Simulation summary

With DFT-PBEsol, we obtain for NiPtFe2N (P4/mmm) (under 15 GPa pressure) an average volume per atom of 10.3 Å3/atom. With evGW0@PBEsol, we obtain for CoAsO4 (C2/m) a calculated minimum direct energy gap of 3.111 eV. Calculations on Zn2Cr4CAs (P-3m1) with hybrid DFT (HSE06) (remark: doubtful: the cell isn't fully relaxed) yield a calculated E_gap of 0.00 eV. Calculations on SnAuPt7 (Imm2) with WC (remark: doubtful: it includes the strain energy of another functional's geometry) yield an enthalpy of formation of -0.10 eV atom⁻¹. Calculations on Pd9Ni7 (I4/mmm) with HISS (remark: doubtful: it relaxed to a cell whose proportions differ from the given one's by over 8%) yield a net magnetization of 0.18 μ_B/atom. With DFT (LDA), we obtain for C28H14O6 (P21/c) a harmonic average of the effective mass of holes over crystal directions of 2.737 m₀. Calculations on In2Cu4AgNi5 (Cm) with SOGGA (remark: doubtful: it includes the strain energy of another functional's geometry) yield an enthalpy of formation of 0.02 eV atom⁻¹. With N12, we obtain for Mo2Ge3 (C2/m) (remark: doubtful: it includes the strain energy of another functional's geometry) an enthalpy of formation of -0.19 eV atom⁻¹. Calculations on TiMn2FeO6 (R3) with DFT (LDA) yield a net magnetization of 0.58 μ_B/atom. With rVV10, we obtain for PbFBr (Cmcm) (started as P21/m) a shear modulus (VRH average) of 9.40 GPa, a Hill Young's modulus E_H of 24.79 GPa, an energy relative to the Cmcm phase of 0.00 meV/atom and a Poisson's ratio (Hill) of 0.319. Calculations on PtNp (Cmcm) (+3% (001) biaxial strain, out-of-plane dimension fixed) with hybrid DFT (HSE06) (remark: doubtful: the cell isn't fully relaxed) yield a net magnetization of 2.15 μ_B/atom. With PBEsol+D3, we obtain for sulphur (P-1) (under 0.5 GPa pressure) (remark: doubtful) an electron effective mass of 1.02 m₀. When unstrained Cu4Ti3 (I4/mmm) is measured, the volume is 13.86 Å³/atom (diffraction). With PET-OMat-S (machine-learned potential), we obtain for Cu4Ti3 (I4/mmm) (uniaxial strain ∥ [110]: +1.5%) an average volume per atom of 14.1 Å3/atom. Calculations on CuCs3Ge4 (Pmmn) with DFT (LDA) yield an average volume per atom of 31.9 Å3/atom. With DFT (r2SCAN), we obtain for MoNb2O6 (P-31m) (P-31m ordering, 33% unlike pairs) an average volume per atom of 11.3 Å3/atom. With hybrid DFT (HSE06), we obtain for Zn3Ga3Si2TaO14 (P321) (cell parameters taken from Zn3Al3Si2TaO14) an average nearest-neighbor distance ⟨d_NN⟩ of 1.769 Å and a ⟨d⟩ from the Ga site to its 4 NNs of 1.845 Å.